Calculations on Rb2PtTeSe (space group Imm2, orthorhombic) with r²SCAN+rVV10 yield a V/N of 31.5 Å3/atom.
With r²SCAN+rVV10, we obtain for Tl5UTe5 (space group P-1, triclinic) a V/N of 37.0 Å3/atom.
With r²SCAN+rVV10, we obtain for C10H4Br4N2 (space group P-1, triclinic) a V/N of 15.2 Å3/atom. When it is measured, the volume is 15.48 Å³/atom (110 K, diffraction).
With r²SCAN, we obtain for CaBi2O4 (space group Cm) a V/N of 17.2 Å3/atom.